DFT results

[DFT-r2SCAN] BaSi2 in P4332: mean atomic volume = 25.5 Å^3/atom [experimental value: BaSi2 (P-3m1): volume = 25.20 Å³/atom (diffraction)]
[r2SCAN+U] Mg₄Ni₂PtO₈ in C2/m, monoclinic: maximum local magnetic moment = 1.70 μB, μ_0M = 0.00 T, energetic preference for ferromagnetism over the lowest-lying alternative ordering = -3.4 meV per magnetic atom